Computed values

calcite-type gallium borate, +3% biaxial strain in the (10-10) plane, other dimensions held by GGA-PBEsol → electron band mass 0.51 m_e
Nb2Al3Co3 in P-4m2 by MACE-MPA-0 (machine-learned potential) → V/N 13.8 Å³/atom
Nb5TaC6 in Pmm2, #25 by PET-OMAD-S (machine-learned potential) → V/N 11.3 Å³/atom
NaGaO2 in P3m1 by r²SCAN+D4 → formation energy -1.76 eV atom⁻¹
MoWO6 in P21, #4, -2.25% uniaxial strain along [010], other dimensions held by GGA-PBE → electron band mass 0.61 m_e
MgCdSn2O6 in R3 by GGA-PBE → electron band mass 0.22 m_e
ZrPN3 in Amm2, #38 by GLLB-SC → calculated band gap 2.13 eV
Cr5B2Si in I4/mcm, #140, on the lattice of V5B2Si by DFT-LDA → N(E) within ~0.4 eV of EF 1.162 states/eV per atom
molybdenum (Mo) in Im-3m, #229 by GGA-PBEsol → B0 280 GPa; vs experimental value: bulk modulus = 261.2 GPa
TaLuLa2O7 in Cmmm, #65 by GGA-PBEsol → formation energy -3.35 eV atom⁻¹
NaCl-type silver(I) iodide by SCAN → V/N 28.4 Å³/atom; vs experimental value: AgI (P6mm): volume = 34.45 Å³/atom (diffraction)
TiSiC2 in P3m1, #156 by r²SCAN (remark: doubtful: it includes the strain energy of another functional's geometry) → formation energy -0.30 eV atom⁻¹